At the rVV10 level, triclinic C<sub>6</sub>H<sub>4</sub>ClNO<sub>2</sub> (P-1, No. 2) shows a volume per atom of 10.8 Å^3/atom. In experiments on it, the volume is 11.04 Å³/atom (90 K, diffraction).